Calculated properties

crystal & symmetry & functional & volume [Å³/atom] & measured \\
\hline
tetragonal Nb3O2N & P4/mmm, tetragonal & PBEsol & 12.3 & - \\
tetragonal Nb2Rh & I4/mcm, tetragonal & PET-MAD-S 1.6 (machine-learned potential) & 17.2 & - \\
Sn2SeTe & Pmc21 & SCAN+rVV10 & 29.9 & - \\
tetragonal HfTi4MoSi4 & P4/m, tetragonal & mBEEF & 15.1 & - \\
Cd2HgTe3 & Pmn21 & PBEsol & 34.3 & - \\
MgCdTe2 & P4/mmm & LDA & 26.4 & - \\
tetragonal Hf2RuGe2 & P4/mbm, tetragonal & r2SCAN & 17.0 & - \\
Ti2AgCu3 & P3m1 & r2SCAN & 14.3 & - \\
h-tungstic oxide & P6/mmm, hexagonal & PET-MAD-S 1.6 (machine-learned potential) & 14.9 & volume 14.99 Å³/atom (diffraction) \\
trigonal NdAlSi2 & P-3m1, trigonal & PBEsol & 20.0 & - \\
monoclinic ordered Cs0.5Rb0.5AuS0.5Se0.5 & Pm, monoclinic & PET-MAD-S 1.6 (machine-learned potential) & 37.0 & - \\
monoclinic CsAlSe2 & C2/c, monoclinic & HSE06 & 35.6 & - \\
Mg3HgTe3Se & R3m & PBEsol & 31.8 & - \\
trigonal SrBeAsH & P3m1, trigonal & HSE06 & 16.2 & - \\
tetragonal ordered CdSe0.5S0.5 & P-4m2, tetragonal & PET-OMat-S (machine-learned potential) & 28.0 & - \\
monoclinic Cu4In3Sn3BiSb & Pm, monoclinic & PBEsol & 21.9 & - \\
Cs2GeF2Br3Cl & Fmm2 & HSE06 & 32.9 & - \\
monoclinic HfZr2N & C2/m, monoclinic & r2SCAN & 18.1 & - \\
monoclinic Rh2Pt5 & C2/m, monoclinic & PET-OMat-S (machine-learned potential) & 15.2 & - \\
rhombohedral Ti2Cr2C3 & R-3m, rhombohedral & MACE-MPA-0 (machine-learned potential) & 10.5 & - \\
tetragonal Ag8Al & I4/mmm, tetragonal & PBEsol & 16.4 & - \\
tetragonal Ag2TeI4 & I4/m, tetragonal & PET-MAD-S 1.6 (machine-learned potential) & 37.2 & - \\
monoclinic CdIn4Sb4Se & Cm, monoclinic & r2SCAN & 34.1 & - \\
Mg3HfTi2N6 & C2/m & LAK & 10.4 & - \\
rhombohedral Nb3W3Al2 & R32, rhombohedral & PBEsol & 16.0 & - \\
cubic manganese metal & Pm-3n, cubic & PBEsol & 10.4 & Mn (I-43m): volume 12.20 Å³/atom (diffraction) \\
orthorhombic CrZn3Ir5 & Imm2, orthorhombic & r2SCAN & 13.9 & - \\
hexagonal Zr6FeSn2 & P-62m, hexagonal & PET-OMat-S (machine-learned potential) & 21.5 & - \\
monoclinic Ag5Au2 & C2/m, monoclinic & EAM (force field) & 17.0 & - \\
In2AlAs3 & P-3m1 & PBEsol & 21.1 & - \\
rhombohedral Ga4Al2N3AsP2 & R3, rhombohedral & SevenNet-l3i5 (machine-learned potential) & 16.0 & - \\
SnC5Si2 & I-4 & PBEsol & 10.2 & - \\